rock-salt AgCl in Fm-3m, no. 225 by PBEsol+D3 → volume 19.6 Å³ per atom; vs observed: volume = 21.33 Å³/atom (diffraction)
Ti2TaVC4 in C2/m, -3% biaxial strain in the (001) plane by GFN1-xTB (tight binding) → volume 8.3 Å³ per atom
B1 HfC, +1% biaxial strain in the (001) plane, other dimensions held by PBEsol → average nearest-neighbor distance 2.302 Å, shortest Hf nearest-neighbour distance 2.302 Å, longest Hf bond length in the first coordination shell 2.325 Å
YSc2B3N6 in C2 by LDA (remark: doubtful: it includes the strain energy of another functional's geometry) → heat of formation -1.32 eV/atom
Sc<sub>3</sub>B<sub>5</sub>Sb<sub>8</sub> in P3m1, no. 156 by PET-OMAD-S (machine-learned potential) (remark: doubtful: it includes the strain energy of another functional's geometry) → heat of formation 0.20 eV/atom
WMo2VS8 in P3m1, +3% uniaxial strain along [11-20], other dimensions held by PBE+D3(BJ) → magnetic moment per atom 0.07 μ_B/atom
LiNbO3 in C2/m by PBE → smallest separation between any niobium atom and another atom 1.948 Å
Hf<sub>2</sub>Zr<sub>2</sub>NbN<sub>5</sub> in R3m, no. 160, -1.5% biaxial strain in the (0001) plane by SevenNet-0 (machine-learned potential) → total energy per atom referenced to zero strain 4.988 meV/atom, direction-averaged in-plane stress σ<sub>ip</sub> (positive for tension) -4.496 GPa
NbW2MoS8 in Pmm2, -1% biaxial strain in the (010) plane by GFN1-xTB (tight binding) → density of states within about 0.4 eV of the Fermi energy 0.289 states/eV per atom, total energy per atom referenced to zero strain 1.955 meV/atom, direction-averaged in-plane stress σ<sub>ip</sub> (positive for tension) -2.042 GPa
cubic CaZrO3 in Pm-3m by PBE → Voigt-Reuss-Hill Poisson ratio ν<sub>VRH</sub> 0.268, longitudinal sound velocity v<sub>l</sub> (polycrystalline) 8.026 km/s, speed of sound (shear waves, polycrystal) 4.516 km/s, Debye characteristic temperature from elastic data 616.3 K
La<sub>2</sub>AuGe<sub>3</sub>Si<sub>3</sub> in Amm2, no. 38, at 4 GPa by PBEsol → longest Si bond length in the first coordination shell 2.419 Å, volume change -4.191 %
NaReO<sub>4</sub> in I4<sub>1</sub>/amd, no. 141 by PBEsol → volume 16.7 Å³ per atom
MoSSe in P-6m2, no. 187, -2.4% uniaxial strain along [1-100], other dimensions held by CHGNet 0.3.0+D3(BJ) (machine-learned potential) (remark: without LO-TO splitting) → highest Γ-point phonon frequency 414 cm-1; vs observed: MoSSe (Janus 2H-type monolayer, P3m1): highest zone-centre phonon = 441 cm⁻¹ (monolayer, 298 K, Raman)
HfMoN<sub>2</sub> in P-3m1, no. 164 by PBE (remark: without LO-TO splitting) → highest Γ-point phonon frequency 541 cm-1
Cd<sub>2</sub>SSe in P3m1, no. 156, +0.5% biaxial strain in the (0001) plane by Stillinger-Weber (force field) → total energy per atom referenced to zero strain 0.510 meV/atom, direction-averaged in-plane stress σ<sub>ip</sub> (positive for tension) 0.618 GPa
Ca4SnPbO8 in P2/m, -3% biaxial strain in the (100) plane, other dimensions held by PET-OMAD-S (machine-learned potential) → total energy per atom referenced to zero strain 22.05 meV/atom, direction-averaged in-plane stress σ<sub>ip</sub> (positive for tension) -9.488 GPa
SnGeSeTe in R3m, no. 160 by WC → calculated band gap E<sub>g</sub> 0.44 eV
InGa4AlN6 in P3m1, -1% uniaxial strain along [0001] by PBE0@PBE → calculated direct band gap 2.965 eV
YTi2Co3Si3 in Amm2 by PBE → a-axis lattice constant 3.816 Å, cell parameter along the b axis 10.95 Å, c 6.109 Å
TaW2CN2 in Amm2 by r2SCAN → density of states within about 0.2 eV of the Fermi energy 0.318 states/eV per atom
HfSiC<sub>2</sub> in Pmm2, no. 25 by PBEsol (remark: doubtful: it includes the strain energy of another functional's geometry) → heat of formation 0.40 eV/atom
famatinite Cu<sub>3</sub>SbS<sub>4</sub> by PET-OMat-S (machine-learned potential) → volume 19.8 Å³ per atom; vs observed: volume = 19.49 Å³/atom (diffraction)
Ga<sub>3</sub>Al<sub>5</sub>As<sub>8</sub> in P3m1, no. 156, +2.4% biaxial strain in the (11-20) plane by PBEsol → CBM effective mass 0.06 m_e
YPtMg in P-62m, no. 189 by PET-OMat-S (machine-learned potential) → softest optical mode frequency at q = 0 (negative if unstable) 73.85 cm-1
PbFCl in P6<sub>3</sub>/mmc, no. 194 by PET-MAD-S 1.6 (machine-learned potential) → volume 21.2 Å³ per atom; vs observed: PbFCl (P4/nmm): volume = 20.40 Å³/atom (diffraction)
PrCo4B in P6/mmm by PBE → volume 12.9 Å³ per atom; vs observed: volume = 13.02 Å³/atom (diffraction)
Al2O3 in R3m by HSE06@PBE → calculated band gap E<sub>g</sub> 5.76 eV; vs observed: Al2O3 (α, R-3c): band gap = 8.7 eV (single crystal)
BaCaHfZrO<sub>6</sub> in Pmmm, no. 47 by PBEsol → volume 14.1 Å³ per atom
NaI in Fm-3m, no. 225 by PBEsol → static relative permittivity 7.3; vs observed: static permittivity = 7.26 (NaCl type, infrared reflectivity oscillator fit)
beta-NiGa, on the lattice of NiAl by r2SCAN → average nearest-neighbor distance 2.478 Å, average distance from the Ga site to its 8 nearest neighbors 2.478 Å
V13Cu3 in P4/mmm by SCAN (remark: doubtful: it includes the strain energy of another functional's geometry) → heat of formation 0.06 eV/atom
NiAg<sub>7</sub> in Cmmm, no. 65 by LDA → volume 15.5 Å³ per atom